Calculated properties

1. PdNb2 (P4/nmm), P = 2 GPa: GGA-PBEsol frequency of the lowest Γ-point optical mode (negative values denote imaginary frequencies) 72.48 1/cm
2. AlSiP (R3m): SCAN+rVV10 mean atomic volume 20 Å3/atom
3. ordered GeS0.5Te0.5 (Cm), (001) in-plane biaxial strain of +0.5%: WC theoretical lowest direct bandgap 0.433 eV
4. GaAgCdSe2S (P1): r²SCAN (remark: doubtful) mh* (harmonic average over directions) 0.887 m₀
5. TaGe2 (P6_222), P = 5 GPa: PET-OMAD-S (machine-learned potential) (remark: without LO-TO splitting) highest-frequency Γ mode without LO–TO splitting 258 1/cm
6. gamma-Mg2SiO4, (110) in-plane biaxial strain of +2%: r²SCAN mean atomic volume 10 Å3/atom; vs expt.: unstrained Mg2SiO4 (Fd-3m): volume = 9.36 Å³/atom (diffraction)
7. GaAgSeTe (Cc): GGA-PBEsol (remark: doubtful: the gap is so narrow that the bands may be inverted) mh* (harmonic average over directions) 0.073 m₀
8. NbSi2 (Cmcm), (001) in-plane biaxial strain of +1.2%: HSE mean atomic volume 15 Å3/atom; vs expt.: unstrained NbSi2 (P6222): volume = 14.60 Å³/atom (diffraction)
9. ScAgZnAl (F-43m), +1% biaxial strain in the (001) plane: MACE-MPA-0 (machine-learned potential) frequency of the lowest Γ-point optical mode (negative values denote imaginary frequencies) 111.9 1/cm
10. ordered GaTe0.5S0.5 (R3m): r2SCAN+D3(BJ) E_form -0.5 eV per atom
11. Ga4As2BiP (I-4), +1.6% (110) biaxial strain, out-of-plane dimension fixed: HSE theoretical lowest direct bandgap 0.403 eV
12. AgMgBi (C2/m): MACE-MPA-0 (machine-learned potential) (remark: without LO-TO splitting) highest-frequency Γ mode without LO–TO splitting 199 1/cm
13. HfRuCoZn (F-43m): GGA-PBEsol frequency of the lowest Γ-point optical mode (negative values denote imaginary frequencies) 167.9 1/cm, electron-phonon coupling strength λ 0.419, electronic mean free path ℓ at 300 K 4.307 nm
14. ordered Ti2In0.5Al0.5 (P-6m2): r²SCAN (remark: doubtful) bulk resistivity at room temperature 132 micro-ohm cm
15. InMg2Rh3 (P4/mmm): rev-vdW-DF2 near-Fermi-level density of states (DOS, window half-width ≈ 0.2 eV) 0.441 states/eV per atom
16. BaSnWO6 (P312): GGA-PBEsol frequency of the lowest Γ-point optical mode (negative values denote imaginary frequencies) 75.63 1/cm, direction-averaged optical dielectric constant 4.161, long-wavelength refractive index n∞ averaged over polarisation directions 2.040, extraordinary minus ordinary refractive index -0.286
17. Ru3WN4 (Cmm2): GGA-PBEsol mean atomic volume 11 Å3/atom
18. AlPdMg2 (P6_3/mmc): PET-OMat-S (machine-learned potential) c44 43.57 GPa, νH 0.261, longitudinal acoustic velocity (polycrystalline average) 5.666 km/s, isotropic aggregate VS 3.223 km/s, θD from elastic constants 405.1 K
19. Hg6MgSe5Te2 (R3m): vdW-DF-cx mean atomic volume 32 Å3/atom
20. Al3CuTi4 (P4/mmm): MACE-MPA-0 (machine-learned potential) mean atomic volume 16 Å3/atom
21. GaNiTa (F-43m), (001) in-plane biaxial strain of +1%: TPSS mean atomic volume 16 Å3/atom
22. HP1-SiS2: HSE06+D3 minimum first-shell coordination distance d_min of Si 2.121 Å, distance from silicon to the furthest atom in its first coordination sphere 2.132 Å
23. Ti2Pt (I4/mmm): PBEsol+DMFT largest lasting magnetic moment of any d shell in the paramagnetic regime 0.096 μ_B, maximum equal-time d-shell moment 1.631 μ_B, quasiparticle mass renormalization 1.136
24. W6AlTa (P4/mmm): GGA-PBEsol (remark: doubtful) near-Fermi-level density of states (DOS, window half-width ≈ 0.2 eV) 0.731 states/eV per atom
25. Mo2V5 (I4/mmm), P = 5 GPa: r²SCAN frequency of the lowest Γ-point optical mode (negative values denote imaginary frequencies) 29.80 1/cm
26. ordered Zr0.75Ti0.25O2 (P-43m), (001) in-plane biaxial strain of +1.6%: r2SCAN+D3(BJ)-ATM mean atomic volume 11 Å3/atom
27. Zr4S3Se2Te3 (P3m1): rVV10 near-Fermi-level density of states (DOS, window half-width ≈ 0.4 eV) 0.515 states/eV per atom
28. BaPdLi2 (R-3m): r²SCAN (ρλ)_ab 25.58 10⁻¹⁶ Ω m², out-of-plane (c-axis) ρλ product 21.06 10⁻¹⁶ Ω m²
29. Co2CaO6 (P-31m): GGA-PBEsol c13 76.67 GPa, c33 128.1 GPa, c44 49.29 GPa, maximum local spin moment 1.118 μ_B, νH 0.308, longitudinal acoustic velocity (polycrystalline average) 6.710 km/s
30. ScAgS2 (P-4m2): r²SCAN (remark: doubtful) electron effective mass m* 2.55 m₀
31. ordered Ge0.6Sn0.4Se0.2Te0.8 (I4mm): GGA-PBEsol frequency of the lowest Γ-point optical mode (negative values denote imaginary frequencies) -103.5 1/cm
32. Au4CaSb (F-43m): HSE E_form -0.4 eV per atom